DFT results

Calculations on ordered Al₀.₇₅In₀.₂₅P (P-43m) (ε_biax = +0.5% in the (001) plane) with PBEsol yield a lowest optical phonon at the zone centre (negative if imaginary) of 91.51 cm⁻¹.

With PBE+U, we obtain for Pb₃Mn₂O₆ (R-3c) a calculated gap between filled and empty bands at the mesh's k-points, which can be wider than the band gap (0 if under 0.1 eV) of 0.62 eV.

Calculations on ilmenite-type CoMnO₃ with PBEsol (remark: not the ground state) yield a volume of 9 Å³ per atom.

With rev-vdW-DF2, we obtain for CsCl-type FeCo a net moment of 2.2 μB per atom. When FeCo (Pm-3m) is measured, the saturation moment per atom is 2.4 μB (nearly complete atomic order).

Calculations on a sheet of MoSeTe (+1% biaxial strain in its plane) with PBEsol (remark: without LO-TO splitting) yield a top optical phonon of 324 cm⁻¹.

With PET-OMat-S (machine-learned potential), we obtain for MnFe2CoNi12 (R-3m) a volume of 11 Å³ per atom.

With r2SCAN, we obtain for B2 LuIr (Pm-3m) (+1% biaxial strain in the (001) plane) an energy relative to the unstrained cell of 3.071 meV/atom and a mean in-plane stress, positive in tension of 2.893 GPa.

With SevenNet-l3i5 (machine-learned potential), we obtain for KNaTa₂S₆ (P4/mmm) a volume of 23 Å³ per atom.

With PBE, we obtain for HfMnNi₂In (P4₂/mnm) a largest spin moment on one atom of 3.500 μB.

With PBE0@PBE, we obtain for InGaSSe (P3m1) (-1.2% biaxial strain in the (0001) plane) a calculated band gap of 2.2 eV.

With LDA, we obtain for Sb₂Se₂Te (R3m) (ε_biax = +3% in the (0001) plane) a volume of 28 Å³ per atom. When unstrained Sb2Se2Te (R3m) is measured, the volume is 28.79 Å³/atom (diffraction).

Calculations on Cu₂Sb (P4/nmm) (under uniaxial strain of -1.5% in the [110] direction) with vdW-DF2 yield a volume of 19 Å³ per atom. Measurements on unstrained Cu2Sb (P4/nmm) find a volume of 16.28 Å³/atom (diffraction).

With PBEsol, we obtain for cubic TiO₂ (Fm-3m) a density of 4.840 g/cm³, a mean distance to the nearest neighbour of 2.072 Å, a lattice constant a of 4.786 Å and a mean distance from the Ti site to its 8 nearest neighbours of 2.072 Å. In the lab, TiO2 (rutile, P42/mnm) shows a density of 4.2 g/cm³ (293 K).

With r2SCAN, we obtain for Nb₂WMoSe₈ (Pmm2) (remark: doubtful: it includes the strain energy of another functional's geometry) an energy of formation of -0.8 eV per atom.

With rev-vdW-DF2, we obtain for In₂B₂N₃P (Pmm2) a density of 4.642 g/cm³, a mean distance to the nearest neighbour of 1.713 Å, a lattice constant a of 2.624 Å, a lattice constant b of 5.518 Å, a lattice constant c of 8.011 Å and a mean distance from the In site to its first shell of neighbours of 2.210 Å.

Calculations on hexagonal BaTiO3 (P63/mmc) (+1% uniaxial strain along [0001]) with PBE yield a mean transverse strain of -0.219 %.

With PBEsol, we obtain for ZrTiWSi6 (P2) (+1.5% biaxial strain in the (001) plane, other dimensions held) a density of states within about 0.2 eV of the Fermi level of 0.266 states/eV per atom, an energy relative to the unstrained cell of 8.858 meV/atom and a mean in-plane stress, positive in tension of 6.407 GPa.

Calculations on La₂O₂Te (I4/mmm) with SevenNet-l3i5+D3(BJ) (machine-learned potential) yield a volume of 22 Å³ per atom. In the lab, it shows a volume of 22.13 Å³/atom (diffraction).

With PET-MAD-S 1.6 (machine-learned potential), we obtain for Ag₂ClF (P4/mmm) an energy of formation of -0.9 eV per atom.

Calculations on a sheet of NaNbCl6 (+3% biaxial strain in its plane) with PBEsol yield a mean in-plane stress, positive in tension of 0.303 N/m.

Calculations on CrSiO₄ (Cmmm) with PBEsol yield a volume of 9 Å³ per atom.

Calculations on Dy₅Mn₄Co₁₅B₆ (P6/mmm) with PBE yield a lattice constant a of 5.065 Å and a lattice constant c of 16.48 Å.

Calculations on BaPbSn₂O₆ (P4/mmm) with TPSS (remark: doubtful) yield a hole mass (harmonic mean over directions) of 1.408 m_e.

With r2SCAN, we obtain for WRuP₂Cl₂ (P-6m2) a density of states within about 0.2 eV of the Fermi level of 0.439 states/eV per atom.

With r2SCAN, we obtain for Mg₂ZnO₃ (P-3m1) (under uniaxial strain of +1.6% in the [0001] direction) a volume of 10 Å³ per atom.

With LAK, we obtain for Rb₂Ge₂Br₃I₃ (Cm) a hole mass (harmonic mean over directions) of 0.042 m_e.

Calculations on ordered Sn₀.₅Ge₀.₅ (Imm2) (ε_biax = +2% in the (010) plane) with GFN1-xTB (tight binding) yield a volume of 29 Å³ per atom.

Calculations on KCuVN₂ (P-4m2) with PBE (remark: doubtful: it includes the strain energy of another functional's geometry) yield an energy of formation of -0.4 eV per atom.

With PBE, we obtain for In₄Sb₃N (P-43m) an energy of formation of 0.1 eV per atom.

Calculations on CoIrGe₂Si₂ (R-3m) with RPBE yield a density of states within about 0.2 eV of the Fermi level of 0.412 states/eV per atom.

With PBEsol, we obtain for ZrSiC2 (R3m) (+3.6% biaxial strain in the (0001) plane) (remark: doubtful) a static permittivity of 20.

Calculations on In2Al4AsPSb4 (P3m1) (+1.12% shear strain between [1-100] and [11-20]) with PBE yield an energy relative to the unstrained cell of 0.195 meV/atom and a shear stress of 0.246 GPa.